Computed values

antimony(III) sulfide (R-3m, No. 166), isolated sheet, layer count 3 by HSEsol => computed lowest direct bandgap 0.825 eV [experiment: bulk Sb2S3 (Pnma): smallest direct gap 1.72 eV (single crystal, direct, optical absorption)]
zinc-blende Si0.5Ge0.5 (F-43m, No. 216), (1 1 0) slab, 7.9 Å layer with hydrogen surface passivation by DFT (r2SCAN) => computed lowest direct bandgap 1.485 eV
cesium hexachlorostannate(IV) (Fm-3m, No. 225), (1 1 1) slab, 17.3 Å thick film by HSEsol => computed lowest direct bandgap 3.960 eV [experiment: bulk Cs2SnCl6 (Fm-3m): optical gap 4.39 eV (powder, UV-vis absorption edge)]
zinc-blende ZnS, (1 1 0) slab, 9.5 Å thick film by hybrid DFT (HSE06) => computed lowest direct bandgap 3.667 eV [experiment: bulk ZnS (F-43m): band gap 3.7 eV (295 K, optical transmission)]
ordered SrSe0.5S0.5 (P4/mmm, No. 123), (1 1 0) slab, 12.4 Å thick film by GLLB-SC => computed lowest direct bandgap 4.869 eV
orthorhombic strontium hafnate (Pnma, No. 62), (0 0 1) slab, 8.6 Å thick film by DFT (PBEsol) => computed lowest direct bandgap 3.634 eV [experiment: SrHfO3 (Pnma): band gap 6.1 eV (film, spectroscopic ellipsometry)]
rhombohedral LN (R3c, No. 161), (11-20) slab, 5.2 Å thick film by DFT (PBE) => computed lowest direct bandgap 3.434 eV [experiment: bulk LiNbO3 (R3c): smallest direct gap 3.9 eV (single crystal, 298 K, direct transition)]
CdCaS2O8 (Amm2, No. 38), (0 1 0) slab, 10.4 Å thick film by HSE06@PBE => computed lowest direct bandgap 5.665 eV
beta-sodium disulfide (P63/mmc, No. 194), (11-20) slab, 11.1 Å thick film by DFT (PBE) => computed lowest direct bandgap 1.282 eV
Ge5Si (Imm2, No. 44), (0 1 0) slab, 18.2 Å layer with hydrogen surface passivation by DFT (LDA) => computed lowest direct bandgap 0.867 eV
Ge2PBr (Pmn21, No. 31), isolated sheet, layer number N = 1 by vdW-DF-cx => computed lowest direct bandgap 1.225 eV
bismuth phosphide (R3m, No. 160) by PBE+D3(BJ) (remark: doubtful: the gap is so narrow that the bands may be crossed or inverted) => computed lowest direct bandgap 0.270 eV
BiSbTe3 (P21/m), sheet, 2 layers by HSE06@PBE => computed lowest direct bandgap 0.743 eV
monoclinic germanium phosphide, isolated sheet, layer count 2 by PBE0@PBE => computed lowest direct bandgap 2.531 eV [experiment: bulk GeP (C2/m): band gap 0.9 eV]
HfSnO4 (P21/c) by PBE0@PBE => computed lowest direct bandgap 4.852 eV
B3AlN4 (P3m1, No. 156), (11-20) slab, 5.4 Å thick film by HSE06@PBE => computed lowest direct bandgap 3.892 eV
Ga2NP (P3m1, No. 156), (11-20) slab, 3.5 Å thick film by DFT (r2SCAN) => computed lowest direct bandgap 2.601 eV
IGZO (R3m, No. 160), (11-20) slab, 5.0 Å thick film by PBE0+D4 (remark: doubtful: the cell's symmetry or starting geometry may have kept it from a lower structure) => computed lowest direct bandgap 3.339 eV [experiment: bulk InGaZnO4 (R-3m): band gap 3.27 eV (powder, optical gap)]
Sn3ZrS8 (P2/m, No. 10) by HSE06@PBE => computed lowest direct bandgap 1.954 eV
GeBi2Te4 (R-3m), sheet, 2 layers by rVV10 => computed lowest direct bandgap 0.603 eV [experiment: bulk GeBi2Te4 (R-3m): band gap 0.2 eV]
wurtzite cadmium(II) sulfide by SCAN => computed lowest direct bandgap 1.476 eV [experiment: band gap 2.5 eV (wurtzite, bulk)]
ordered Al0.5Ga0.5N (P-4m2, No. 115) by DFT (r2SCAN) => computed lowest direct bandgap 3.259 eV
GaAl5N6 (P31m, No. 157), (10-10) slab, 9.4 Å thick film by DFT (LDA) => computed lowest direct bandgap 2.896 eV
baddeleyite-type titania by DFT (PBEsol) => computed lowest direct bandgap 2.264 eV [experiment: TiO2 (anatase, I41/amd): smallest direct gap 3.5 eV]